First-principles data

crystal; space group; case; functional; remark; result; lab value
TlMgF3 fluoroperovskite; -; -; r2SCAN meta-GGA; -; net magnetic moment 0.00 μB per atom; -
HgNi2Se3; P-3m1; -; r2SCAN+rVV10; -; net magnetic moment 0.00 μB per atom; -
Ga7AlN8; P3m1; neutral Al vacancy, Al-rich; r2SCAN+rVV10; -; formation energy 9.55 eV; -
Ca3Au3In; Pnma; (511) surface; r2SCAN meta-GGA; -; work function 3.30 eV; -
Li3LaSb2; P-3m1; -; r2SCAN meta-GGA; -; "density 4.79 g/cm³; energy above competing phases -29 meV/atom; cohesive energy 3.32 eV/atom"; -
SmBi2O4Cl; P4/mmm; -; HSE06 hybrid DFT; 4f levels left out; computed least direct gap 2.73 eV; -
Ti5TaC5; Cm; slab: large; RPBE; -; "adsorption energy of H by RPBE -0.92 eV; adsorption energy of N by RPBE -2.57 eV; adsorption energy of H less that of N by RPBE 1.644 eV"; -
Pb7ZnZr8O24; P1; -; DFT (PBEsol); -; "shear modulus 56 GPa; Young's modulus 139 GPa"; -
Y2GaSn; P2_1/m; -; r2SCAN+rVV10; -; net magnetic moment 0.00 μB per atom; -
PdTeSe; P3m1; -; r2SCAN+rVV10; -; exfoliation energy 40.7 meV/Å²; -
CuIn3As2Se2; P-4m2; -; r2SCAN+rVV10; -; volume 26.2 Å³ per atom; -
BaMg2F6; P4/mmm; (201) surface; r2SCAN meta-GGA; -; surface energy 0.66 J/m²; -
Al2Se3; Cc; -; r2SCAN meta-GGA; -; formation energy -1.01 eV per atom; formation enthalpy = -566.8 kJ/mol (powder, 298 K, tabulated standard enthalpy of formation)
SrPb7Ti12O32; Cm; -; HSE06+D3; -; volume 13.3 Å³ per atom; -
CsBiTe2; R-3m; neutral vacancy on the Te sublattice; r2SCAN+rVV10; -; change of the net moment by a vacancy 0.00 μB; -
CuGa5Se8; C2; -; r2SCAN+rVV10; -; "shear modulus 28 GPa; Young's modulus 71 GPa"; -
CsSc(SeO3)2; Pnma; -; r2SCAN+rVV10; -; bulk modulus 36 GPa; -
YTi4N5; I4/m; -; r2SCAN meta-GGA; -; "density 5.55 g/cm³; energy above competing phases 147 meV/atom; cohesive energy 6.48 eV/atom; states at Fermi level 0.43 per eV per atom"; -
O3-type NaFeO2; -; element: Fe; PBEsol+U+V (U and V by linear response); -; largest moment of an atom by PBEsol+U+V 3.97 μB; -
SbAsTe3; R3m; -; rev-vdW-DF2; -; volume 30.4 Å³ per atom; -
Cr3RhN; Pm-3m; -; r2SCAN meta-GGA; -; "density 7.48 g/cm³; energy above competing phases 69 meV/atom; cohesive energy 4.47 eV/atom; states at Fermi level 0.74 per eV per atom"; -
GeSbTe3; R-3; -; r2SCAN+rVV10; -; "density 5.86 g/cm³; energy above competing phases -15 meV/atom; cohesive energy 2.98 eV/atom"; -
Sb8Se3; R-3m; -; r2SCAN+rVV10; -; computed band gap 0.00 eV; -
MnCuAl2; I4/mmm; -; r2SCAN meta-GGA; -; "shear modulus 47 GPa; Young's modulus 124 GPa"; -
BeHgSi2P4; I-4; -; r2SCAN meta-GGA; -; "shear modulus 58 GPa; Young's modulus 143 GPa"; -
Ag16Hg8FeSn7Se8S24; Cm; -; r2SCAN+rVV10; -; "density 5.90 g/cm³; energy above competing phases 44 meV/atom; cohesive energy 3.10 eV/atom; states at Fermi level 0.16 per eV per atom"; -
Cr2MoO6; P42/mnm; -; r2SCAN meta-GGA; -; bulk modulus 226 GPa; -
Zr7GeO16; P1; -; HSE06 hybrid DFT; -; computed band gap 5.31 eV; -
TlBF4; Pnma; -; r2SCAN+rVV10; -; "density 5.47 g/cm³; energy above competing phases -154 meV/atom; cohesive energy 4.88 eV/atom"; -
ordered CdSe0.2S0.8; R3m; (11-20) surface; r2SCAN+rVV10; -; ionization potential 6.15 eV; -
DyTl3; Pm-3m; -; r2SCAN meta-GGA; -; volume 26.2 Å³ per atom; -
VSe2I2; C2/m; -; r2SCAN meta-GGA; -; "largest atomic moment 1.34 μB; magnetisation 0.00 T; lead of parallel spins over the best other order -35 meV per magnetic atom"; -